Benchmark for epsilon-HfH2

### Lattice constant a
| source | value | notes |
|---|---|---|
| DFT (r2SCAN) | 3.457 Å | calculated |
| DFT-PBEsol | 3.466 Å | calculated |
| DFT-PBE | 3.493 Å | calculated |
| experiment | 3.478 Å | diffraction |

### Formation energy
| source | value | notes |
|---|---|---|
| DFT (LDA) | -0.774 eV/atom | calculated |
| DFT-PBEsol | -0.591 eV/atom | calculated |
| DFT-PBE | -0.497 eV/atom | calculated |
| PET-OMat-S (machine-learned potential) | -0.505 eV/atom | calculated |
| SevenNet-l3i5 (machine-learned potential) | -0.476 eV/atom | calculated |
| DFT (r2SCAN) | -0.534 eV/atom | calculated |
| rev-vdW-DF2 | -0.513 eV/atom | calculated |
| experiment | -133 kJ/mol, or -0.459 eV/atom | formation enthalpy, 298 K |
| experiment | -142 kJ/mol, or -0.4906 eV/atom | formation enthalpy, H2 reaction calorimetry at 334 K |
| experiment | -132 kJ/mol, or -0.456 eV/atom | formation enthalpy |
| experiment | -132.7 kJ/mol, or -0.4583 eV/atom | formation enthalpy |

### Volume
| source | value | notes |
|---|---|---|
| LAK | 8.798 Å³/atom | calculated |
| SevenNet-l3i5 (machine-learned potential) | 8.682 Å³/atom | calculated |
| PET-OMAD-S (machine-learned potential) | 8.483 Å³/atom | calculated |
| optB88-vdW | 8.498 Å³/atom | calculated |
| PBE+SOC | 8.737 Å³/atom | calculated |
| OFR2 | 8.448 Å³/atom | calculated |
| DFT-PBE | 8.695 Å³/atom | calculated |
| DFT (r2SCAN) | 8.615 Å³/atom | calculated |
| DFT (LDA) | 8.289 Å³/atom | calculated |
| RPBE | 8.95 Å³/atom | calculated |
| PET-OMat-S (machine-learned potential) | 8.709 Å³/atom | calculated |
| rev-vdW-DF2 | 8.595 Å³/atom | calculated |
| DFT-PBEsol | 8.463 Å³/atom | calculated |
| experiment | 8.77 Å³/atom | diffraction |
| experiment | 8.79 Å³/atom | diffraction |